DFT results

formula; symmetry; method; remark; result; experiment
spinel cadmium chromium selenide; -; optB88-vdW; -; spin magnetic moment μS on the chromium atom 2.87 Bohr magnetons; -
TlCr₅Se₈; C2/m, monoclinic; PBE; -; spin magnetic moment μS on the chromium atom 2.71 Bohr magnetons; -
chromium aluminum carbide MAX phase; -; HSE06+D3; -; "spin magnetic moment μS on the chromium atom 2.04 Bohr magnetons; spin magnetic moment μS on the carbon atom 0.18 Bohr magnetons"; -
A15 Cr₃Ga; Pm3̄n, cubic; PBE0; -; spin magnetic moment μS on the chromium atom 3.46 Bohr magnetons; -
chromium germanium carbide MAX phase; -; optB88-vdW; -; spin magnetic moment μS on the chromium atom 0.77 Bohr magnetons; -
AlB2-type chromium diboride; -; PBE; -; spin magnetic moment μS on the chromium atom 1.19 Bohr magnetons; ordered moment 0.5 μB (hexagonal C32 (AlB2-type), single crystal, for Cr, neutron scattering)
CrSb2; Pnnm; LAK; -; spin magnetic moment μS on the chromium atom 3.32 Bohr magnetons; ordered moment 1.94 μB (marcasite, for Cr, neutron diffraction)
B1 chromium mononitride; -; RPBE; -; spin magnetic moment μS on the chromium atom 2.15 Bohr magnetons; ordered moment 2.4 μB (for Cr, in the orthorhombic phase below the Néel point, by neutron diffraction)
Sr₃Cr₂O₈; R3̄m, rhombohedral; HSE06+D3; -; spin magnetic moment μS on the chromium atom 0.75 Bohr magnetons; -
hexagonal chromium monohydride; P6₃/mmc, hexagonal; vdW-DF2; -; spin magnetic moment μS on the chromium atom 0.00 Bohr magnetons; -
chromium tetraphosphide (CrP₄); C2/c, monoclinic; vdW-DF-cx; -; spin magnetic moment μS on the chromium atom 0.00 Bohr magnetons; -
Cr3C2; Pnma; r²SCAN+rVV10; -; "spin magnetic moment μS on the chromium atom 1.58 Bohr magnetons; spin magnetic moment μS on the carbon atom 0.08 Bohr magnetons"; -
trichromium silicide (Cr₃Si); Pm3̄n, cubic; MS2; -; spin magnetic moment μS on the chromium atom 0.00 Bohr magnetons; -
chromium trifluoride (CrF₃); R3̄c, rhombohedral; RPBE; -; spin magnetic moment μS on the chromium atom 2.38 Bohr magnetons; ordered moment 3 μB (for Cr, 4.2 K)
CaTi2O4-type magnesium chromite; -; vdW-DF2; -; spin magnetic moment μS on the chromium atom 2.32 Bohr magnetons; MgCr2O4 (phase not stated): ordered moment 2.63 μB (for Cr, 4.2 K)
PdCrO2; R-3m; vdW-DF-cx; -; spin magnetic moment μS on the chromium atom 2.15 Bohr magnetons; ordered moment 2.2 μB (for Cr, at 2 K, by neutron diffraction, on a single crystal)
chromium(III) bromide (CrBr₃); R3̄, rhombohedral; r²SCAN-L; -; spin magnetic moment μS on the chromium atom 2.78 Bohr magnetons; ordered moment 2.74 μB (rhombohedral layered, for Cr, 6 K, neutron powder diffraction)
spinel zinc thiochromite; -; HSE06+D3; D3 may have made this false; spin magnetic moment μS on the chromium atom 2.83 Bohr magnetons; -
uvarovite (Ca₃Cr₂Si₃O₁₂); -; HSE06; -; spin magnetic moment μS on the chromium atom 2.47 Bohr magnetons; -
chromous chloride (CrCl₂); Pnnm, orthorhombic; PBE+D3; D3 may have made this false; spin magnetic moment μS on the chromium atom 3.28 Bohr magnetons; ordered moment 3.68 μB (for Cr, 4.2 K)
CuCrO2; R-3m; PBE+U; -; spin magnetic moment μS on the chromium atom 2.51 Bohr magnetons; ordered moment 2.8 μB (single crystal, for Cr, 5 K, neutron diffraction)
mercury chromium selenide (HgCr₂Se₄); Fd3̄m, cubic; vdW-DF3-opt2; -; spin magnetic moment μS on the chromium atom 2.83 Bohr magnetons; ordered moment 3 μB (for Cr, 2 K, saturation magnetization per Cr ion)
cadmium chromium sulfide thiospinel; -; vdW-DF-cx; -; spin magnetic moment μS on the chromium atom 2.71 Bohr magnetons; ordered moment 3 μB (normal cubic spinel, single crystal, for Cr, 2 K, SQUID magnetometry)
Cr2SiO4; Fddd; PBE+D3; D3 may have made this false; spin magnetic moment μS on the chromium atom 2.60 Bohr magnetons; -